half-Heusler MnNiSb (F-43m): theory against experiment

### Volume
| source | value | notes |
|---|---|---|
| measured | 17.29 Å³/atom | diffraction |
| r2SCAN+D4 | 16.85 Å³/atom | calculated |
| HSEsol | 16.8 Å³/atom | calculated |
| PBE | 17.19 Å³/atom | calculated |
| PBE0 | 17.33 Å³/atom | calculated |
| PBEsol | 16.42 Å³/atom | calculated |
| CHGNet 0.3.0 (machine-learned potential) | 17.31 Å³/atom | calculated |
| LAK | 18.01 Å³/atom | calculated |
| BLYP | 18.19 Å³/atom | calculated |
| LDA | 15.8 Å³/atom | calculated |
| r²SCAN | 17.03 Å³/atom | calculated |
| SevenNet-0 (machine-learned potential) | 17.31 Å³/atom | calculated |
| PBE+U | 18.44 Å³/atom | calculated |
| HSE06 | 17.38 Å³/atom | calculated |
| rVV10 | 17.55 Å³/atom | calculated |

### Lattice constant a
| source | value | notes |
|---|---|---|
| measured | 5.922 Å | C1_b |
| measured | 5.915 Å | MgAgAs type |
| HSE06 | 5.931 Å | calculated |
| BLYP | 6.021 Å | calculated |
| r²SCAN | 5.892 Å | calculated |
| LDA | 5.752 Å | calculated |
| r2SCAN+rVV10 | 5.865 Å | calculated |
| PBE0 | 5.925 Å | calculated |
| PBE | 5.909 Å | calculated |
| HSE06+D3 | 5.841 Å | calculated |
| PBE+D3 | 5.841 Å | calculated |
| r2SCAN0 | 5.918 Å | calculated |
| vdW-DF2 | 6.094 Å | calculated |
| HSEsol | 5.864 Å | calculated |
| PBEsol | 5.819 Å | calculated |
| optB88-vdW | 5.908 Å | calculated |

### Density
| source | value | notes |
|---|---|---|
| measured | 7530 kg/m³, or 7.53 g/cm³ | C1_b half-Heusler |
| PBEsol | 7.933 g/cm³ | calculated |
| PBE | 7.578 g/cm³ | calculated |
| r²SCAN | 7.65 g/cm³ | calculated |
| r2SCAN+rVV10 | 7.75 g/cm³ | calculated |

### Band gap
| source | value | notes |
|---|---|---|
| measured | 0 eV | C1_b half-Heusler, metallic, no gap |
| HLE17, on the r2SCAN structure | 0.00 eV | calculated |
| TASK, on the r2SCAN structure | 0.00 eV | calculated |
| PBE+D3 | 0.00 eV | calculated |
| AM05 | 0.00 eV | calculated |
| PBE | 0.00 eV | calculated |
| PBEsol | 0.00 eV | calculated |
| r2SCAN0 | 0.00 eV | calculated |
| TPSS | 0.00 eV | calculated |
| r²SCAN | 0.00 eV | calculated |
| vdW-DF3-opt2 | 0.00 eV | calculated |
| PW91 | 0.00 eV | calculated |
| HSE06 | 0.00 eV | calculated |
| LDA | 0.00 eV | calculated |
| PBE0 | 0.00 eV | calculated |

### Debye temperature
| source | value | notes |
|---|---|---|
| measured | 312 K | bulk value, inelastic neutron scattering |
| PBE | 328.7 K | calculated |
| r2SCAN+rVV10 | 354 K | calculated |
| CHGNet 0.3.0 (machine-learned potential) | 236.4 K | calculated |
| revPBE | 325 K | calculated |
| BEEF-vdW | 319 K | calculated |
| r²SCAN | 349 K | calculated |
| PBEsol | 346 K | calculated |
| HSEsol | 340 K | calculated |
| HSE06+D3 | 344 K | calculated |
| rev-vdW-DF2 | 331 K | calculated |
| LDA | 351 K | calculated |
| HSE06 | 328 K | calculated |
| r2SCAN0 | 321 K | calculated |
| r2SCAN+D4 | 353 K | calculated |

### Net moment
| source | value | notes |
|---|---|---|
| measured | 1.28 μB | saturation moment per atom, C1b |
| measured | 1.317 μB | saturation moment per atom, half-Heusler, MgAgAs-type C1b, single crystal, 2 K, SQUID-VSM magnetometry |
| measured | 1.33 μB | saturation moment per atom, C1_b half-Heusler |
| LDA | 1.33 μB/atom | calculated |
| PBE0 | 1.357 μB/atom | calculated |
| PBEsol+SOC | 1.333 μB/atom | calculated |
| r2SCAN+rVV10 | 1.35 μB/atom | calculated |
| AM05 | 1.333 μB/atom | calculated |
| r²SCAN | 1.353 μB/atom | calculated |
| PW91 | 1.339 μB/atom | calculated |
| PBEsol | 1.333 μB/atom | calculated |
| r2SCANh | 1.357 μB/atom | calculated |
| PBE | 1.333 μB/atom | calculated |
| vdW-DF2 | 1.337 μB/atom | calculated |
| MS2 | 1.337 μB/atom | calculated |
| HSE06 | 1.39 μB/atom | calculated |
| optB88-vdW | 1.333 μB/atom | calculated |